Calculations on YCuHf2N4 (Cmcm) with HISS yield a theoretical smallest direct gap of 1.531 eV.
Calculations on La3Cu3Sb4 (I-43d) (+1.5% biaxial strain in the (110) plane) with PBE0 yield a theoretical smallest direct gap of 1.091 eV and a median energy of the optical transitions of 3.289 eV.
Calculations on YScCu2O4 (P-3m1) (-1.2% biaxial strain in the (0001) plane) with HSE06 yield a theoretical smallest direct gap of 3.996 eV.
Calculations on Al₂AsB₂N₃ (Imm2) with HSEsol yield a theoretical smallest direct gap of 2.042 eV.
With TM, we obtain for AgO₅PZr (C2/c) a theoretical smallest direct gap of 2.920 eV.
With PBEsol, we obtain for Hf₃O₁₈Y₄Zr₃ (Cm) (external pressure of 7.5 GPa) a theoretical smallest direct gap of 2.840 eV.
With HSE06+D3(BJ), we obtain for C₆Cl₂N₂S₄ (P2₁/c) a theoretical smallest direct gap of 1.442 eV.
With DD-r²SCANH, we obtain for C₃H₆N₁₀O₃ (P1) a theoretical smallest direct gap of 3.716 eV.
With HSE12s+SOC, we obtain for ordered Hf₀.₅Ti₀.₅Se₂ (C2) a theoretical smallest direct gap of 0.468 eV.
With HSE06, we obtain for C₃N₆Y₂ (R-3c) (+3.6% (0001) biaxial strain) a theoretical smallest direct gap of 5.282 eV, an energy relative to the unstrained cell of 11.91 meV/atom and a mean in-plane stress, positive in tension of 3.365 GPa.
With HSE06, we obtain for Sc2In3AlN6 (P3m1) (+1.2% biaxial strain in the (0001) plane) a theoretical smallest direct gap of 2.568 eV, an energy relative to the unstrained cell of 4.613 meV/atom and a mean in-plane stress, positive in tension of 5.612 GPa.
Calculations on MgCdSe2 (I-42d) with r²SCAN yield a theoretical smallest direct gap of 2.119 eV.
Calculations on AlBiGa₂N₄ (I-4) with DD-RSH-CAM yield a theoretical smallest direct gap of 2.010 eV.
With HSE06, we obtain for CdMg₄S₄Te (I4/m) a theoretical smallest direct gap of 2.325 eV.
Calculations on Se (C2/c) (+1% biaxial strain in the (001) plane) with r²SCAN+rVV10 yield a theoretical smallest direct gap of 1.154 eV. Experimentally, unstrained Se (P3221) has a smallest direct gap of 1.95 eV (at an unstated temperature).
With GW (G₀W₀@PBE), we obtain for SeZn (P6₃mc) (-1.6% strain applied along the [11-20] axis) a theoretical smallest direct gap of 2.430 eV. Measurements on unstrained SeZn (sphalerite, F-43m) find a band gap of 2.58 eV (at Γ).
Calculations on RuAg2O2F4 (C2/m) (-3% biaxial strain in the (010) plane, other dimensions held) with BLYP yield a theoretical smallest direct gap of 0.820 eV.
With HSE06, we obtain for Rb2SiSb2 (Ibam) a theoretical smallest direct gap of 1.433 eV.
With HSE06, we obtain for wurtzite InN (+1.12% shear, axes [1-100] and [11-20]) a theoretical smallest direct gap of 0.707 eV, an energy relative to the unstrained cell of 0.370 meV/atom and a shear stress of 0.692 GPa. When unstrained InN (P63mc) is measured, the band gap is 0.7 eV (300 K, direct).
With PBEsol0, we obtain for Ca₂O₆ScTa (P4/mmm) (with the lattice vectors of Sr₂ScTaO₆) a theoretical smallest direct gap of 4.128 eV.
With HSE06, we obtain for Ba₂O₅Y₂ (C2/m) a theoretical smallest direct gap of 4.549 eV and a median energy of the optical transitions of 10.13 eV.
Calculations on CSe2 (Cmce) with LDA yield a theoretical smallest direct gap of 1.434 eV.
With DD-PBE0, we obtain for KO₃Ta (Pm-3m) (+2% (110) biaxial strain) a theoretical smallest direct gap of 4.077 eV. Experiment gives unstrained KO3Ta (Pm-3m) a smallest direct gap of 4.15 eV (295 K, spectroscopic ellipsometry).
Calculations on Al₃BGaP₅ (R3m) (+1% (10-10) biaxial strain) with GW (G₀W₀@PBEsol) yield a theoretical smallest direct gap of 1.716 eV.
With HSE06, we obtain for Ag₃Br₅K₂ (C2/m) a theoretical smallest direct gap of 3.388 eV.
With HSE06, we obtain for CsHg₂Te₄Tl (I222) a theoretical smallest direct gap of 1.902 eV and a hole mass (harmonic mean over directions) of 0.725 m_e.
With evGW@r²SCAN, we obtain for Cl₆CsHgSc (P312) a theoretical smallest direct gap of 6.282 eV.
Calculations on C₂₈H₃₂CdO₉ (C2) (external pressure of 3 GPa) with HSE06+D3(BJ) yield a theoretical smallest direct gap of 3.587 eV and a hole mass (harmonic mean over directions) of 4.533 m_e.
With AM05, we obtain for cubic CaO₃Si perovskite (external pressure of 3 GPa) a theoretical smallest direct gap of 5.234 eV.
With HSE06, we obtain for AlGaInS₆Sc (R3) a theoretical smallest direct gap of 2.459 eV.
With HSE06, we obtain for Li₇O₆Ta (R3) (+0.75% shear, axes [0001] and [11-20]) a theoretical smallest direct gap of 6.371 eV, a median energy of the optical transitions of 11.31 eV, an energy relative to the unstrained cell of 0.131 meV/atom and a shear stress of 0.629 GPa.
With HSE06, we obtain for BTe (Fmm2) a theoretical smallest direct gap of 3.160 eV and a median energy of the optical transitions of 5.593 eV.